| Formula | Symmetry | Case | Functional | Result | measured |
|---|---|---|---|---|---|
| NiTa2O6 | P-1 | - | GGA-PBEsol | volume 12.2 Å³ per atom | NiTa2O6 (P42/mnm): volume 11.33 Å³/atom (diffraction) |
| Ag3Cu3Sn2 | P-6m2 | +1.2% uniaxial strain along [1-100] | r2SCAN meta-GGA | mean transverse strain -0.378 % | - |